Simulation summary

According to r2SCAN, monoclinic Bi1 Co1 Nb3 (space group P21/m, #11) has a volume of 18.6 Å³/atom.
According to PET-MAD-S 1.6 (machine-learned potential), tetragonal Ge1 Pd2 Si1 (space group P4mm, #99) has a volume of 15.1 Å³/atom.
According to r2SCAN, rhombohedral KPtF6 (potassium hexafluoroplatinate(V)) (space group R-3, #148) has a volume of 14.1 Å³/atom.
According to SevenNet-0 (machine-learned potential), LiFeSi2O6 (space group C2/c) (remark: not the ground state) has a volume of 10.8 Å³/atom. Experimentally, it has a volume of 10.40 Å³/atom (diffraction).
At the mBEEF level, rhombohedral Al1 Nb2 V3 (space group R-3m, #166) shows a volume of 15.0 Å³/atom.
According to PBEsol, CdTe (space group C2) has a volume of 30.3 Å³/atom. Experiment gives CdTe (F-43m) a volume of 34.01 Å³/atom (diffraction).
According to r2SCAN, Pd6InBi2 (space group P-62m) has a volume of 18.1 Å³/atom.
According to PBEsol, rhombohedral Pb1 S1 Sr1 Te1 (space group R3m, #160) has a volume of 30.4 Å³/atom.
At the SevenNet-0 (machine-learned potential) level, rhombohedral Cu1 Ge4 Ni2 (space group R-3m, #166) shows a volume of 15.3 Å³/atom.
According to PBEsol, tetragonal In1 La2 Zn2 (space group P4/mbm, #127) has a volume of 24.4 Å³/atom.
According to PBEsol, rhombohedral Al1 Cu2 Sc4 Zn1 (space group R-3m, #166) has a volume of 17.6 Å³/atom.
At the SG4 level, monoclinic Ge3 Si5 Ti4 (space group Cm, #8) shows a volume of 14.5 Å³/atom.
At the PET-OMat-S (machine-learned potential) level, Fe4Co4Ni5 (space group I4/m) shows a volume of 11.1 Å³/atom.
At the r2SCAN level, Zr2Nb9 (space group C2/m) shows a volume of 18.8 Å³/atom.
At the PBEsol level, B1 zirconium nitride shows a volume of 11.8 Å³/atom. Experiment gives it a volume of 11.99 Å³/atom (diffraction).
At the HSE06 level, BaCaSr2Cd4 (space group Pm) shows a volume of 39.2 Å³/atom.
According to GFN1-xTB (tight binding), orthorhombic Se8 Ta1 W3 (space group Pmm2, #25) has a volume of 18.5 Å³/atom.
According to r2SCAN, tetragonal Ag1 Al3 Ca1 (space group I4mm, #107) has a volume of 20.4 Å³/atom.
According to r2SCAN, orthorhombic La4 N4 Ni1 Pd1 (space group Cmmm, #65) has a volume of 17.5 Å³/atom.
At the HSE06+D3 level, trigonal S1 Se5 Zr3 (space group P31m, #157) shows a volume of 25.6 Å³/atom.
At the Stillinger-Weber (force field) level, monoclinic Se1 Te3 Zn4 (space group Cm, #8) shows a volume of 26.9 Å³/atom.
According to PBEsol, orthorhombic F1 H2 K3 (space group Immm, #71) has a volume of 20.6 Å³/atom.
According to PBEsol, rhombohedral Au1 Cu2 Sn4 (space group R-3m, #166) has a volume of 20.9 Å³/atom.
According to MACE-MPA-0 (machine-learned potential), triclinic Ag1 Cd1 Cu1 Ge1 S1 Te3 (space group P1, #1) has a volume of 28.9 Å³/atom.